## Mn2Ir4HgGe (R-3m), -3% isotropic strain within the (0001) plane
DFT-r2SCAN results
density of states within about 0.2 eV of the Fermi level: 0.476 states/eV per atom
spin polarisation near the Fermi level: 74.55 %
largest spin moment on one atom: 3.624 μB
energy relative to the unstrained cell: 34.19 meV/atom
mean in-plane stress, positive in tension: -12.45 GPa

## ZrSSe (P21/m), same cell size and shape as SnSSe
r2SCAN+D3(BJ) results
mean distance to the nearest neighbour: 2.601 Å
mean distance from the Zr site to its 6 nearest neighbours: 2.630 Å

## goethite (HFeO2) (Pnma)
PBEsol+U results
remark: doubtful
mean electron mass: 2.91 electron masses

## ordered WTe0.75S1.25, 2D sheet, isotropic in-plane strain of +1.5%
WC results
density of states within about 0.2 eV of the Fermi level: 0.199 states/eV per atom

## Sc3AlO6 (Cm)
DFT-PBEsol results
volume: 11.2 Å³ per atom

## Ag2Al2SeS3 (C2), +3% isotropic strain within the (001) plane
PBE+D3(BJ) results
mean electron mass: 0.19 electron masses

## Cd7S5Se2 (R3m), -1% [1-100] uniaxial strain
PET-MAD-S 1.6+D3(BJ) (machine-learned potential) results
volume: 25.8 Å³ per atom

## BaRhFeO4 (Pmmn)
PBE+U results
net moment: 0.00 μB per atom

## ordered HgS0.5Te0.5 (P4/nmm), at 3 GPa
DFT-PBEsol results
density of states within about 0.2 eV of the Fermi level: 0.462 states/eV per atom

## NaSr2LaTi4O12 (P-42m), -1.6% isotropic strain within the (001) plane
DFT-PBE results
lattice constant a: 5.432 Å
lattice constant c: 7.984 Å
density: 5.079 g/cm³
mean distance to the nearest neighbour: 2.078 Å
shortest distance from La to its first shell of neighbours: 2.504 Å
longest distance from La to its first shell of neighbours: 2.964 Å

## Mg (Fm-3m)
DFT-PBEsol results
elastic constant C44: 25.57 GPa
Poisson's ratio (Hill average): 0.313
longitudinal speed of sound in a polycrystal: 5.718 km/s
transverse speed of sound in a polycrystal: 2.983 km/s
elastic Debye temperature: 351.2 K
observed: Mg (P63/mmc): longitudinal speed of sound 5.77 km/s (polycrystal, 295 K), transverse speed of sound 3.05 km/s (drawn, annealed), Debye temperature 320 K (calorimetric, from Cv measurements); Mg (phase not stated): Poisson's ratio 0.28 (120 K)

## Mn2RhCo5B2 (P4/mbm)
DFT-PBE results
energy of formation: -0.11 eV per atom

## IrCo3GeSi3 (R3)
SevenNet-0 (machine-learned potential) results
volume: 12.0 Å³ per atom

## Ca2Sb2Te5 (P-3m1)
PBE+D3(BJ) results
volume: 31.5 Å³ per atom

## Ba2InPO6 (P4/mmm)
PET-OMAD-S (machine-learned potential) results
bulk modulus: 123 GPa

## ordered Ta0.5Nb0.5N (Imm2), under biaxial strain of +2.4% in the (001) plane, other dimensions fixed
DFT-PBE results
remark: doubtful
density of states within about 0.2 eV of the Fermi level: 0.049 states/eV per atom

## 15R-SiC, +1.2% isotropic strain within the (0001) plane
DFT-PBEsol results
volume: 10.6 Å³ per atom
observed: unstrained SiC (P3m1): volume 10.34 Å³/atom (diffraction)

## ordered Sc0.5In0.5N (P3m1)
DFT-HSE06 results
theoretical smallest direct gap: 2.355 eV

## CoNiGeSi (P21/m), +1.5% [001] uniaxial strain
DFT-PBE results
longest distance from Si to its first shell of neighbours: 2.399 Å

## NbVO5 (Cm), +1.5% isotropic strain within the (001) plane
LAK results
hole mass (harmonic mean over directions): 2.127 m_e

## In2Ga2SSe3 (P3m1), +2.4% isotropic strain within the (0001) plane
DFT (LDA) results
energy relative to the unstrained cell: 8.479 meV/atom
mean in-plane stress, positive in tension: 2.205 GPa

## NbP (P-6m2), -1.5% biaxial strain in the (0001) plane
WC results
theoretical band gap: 0.00 eV
observed: unstrained NbP (non-centrosymmetric tetragonal, I41md): band gap 0 eV (metallic, no gap)

## TaW3Si3Ge (Pmm2)
LAK results
density of states within about 0.2 eV of the Fermi level: 0.518 states/eV per atom

## TiSi2C3 (P3m1), -1.5% isotropic strain within the (0001) plane
GLLB-SC results
theoretical band gap: 1.87 eV

## ZrGeSi2O8 (C2/m)
DFT-PBEsol results
static permittivity: 30.7

## PdNi3In2 (P-6m2), -0.5% biaxial strain in the (0001) plane
PET-OMat-S (machine-learned potential) results
volume: 16.5 Å³ per atom

## GdNi5Pb (P63/mmc)
PBE+U results
net moment: 0.90 μB per atom

## zinc-blende ZnS (F-43m), -2.4% isotropic strain within the (001) plane
Stillinger-Weber (force field) results
remark: without LO-TO splitting
top optical phonon: 480 cm⁻¹
observed: unstrained ZnS (F-43m): highest zone-centre phonon 277.5 cm⁻¹ (16 K, Raman scattering)

## SnSSe (C2)
DFT-PBEsol results
volume: 24.8 Å³ per atom

## Li2TiWO6 (R3), uniaxial strain ∥ [0001]: +2.4%, transverse dimensions constant
MACE-MPA-0 (machine-learned potential) results
energy relative to the unstrained cell: 3.626 meV/atom
uniaxial stress, positive in tension: 4.537 GPa

## TaW2Mo2C5 (P3m1), sheared by +1.5% between the [1-100] and [0001] axes
DFT-PBE results
density of states within about 0.2 eV of the Fermi level: 0.287 states/eV per atom
energy relative to the unstrained cell: 1.761 meV/atom
shear stress: 3.509 GPa

## WSTe (P-6m2), same cell size and shape as ReSTe
DFT-HSE06 results
remark: doubtful: the step to a band edge, which was taken from another method's bands, may not hold here
theoretical band gap: 0.29 eV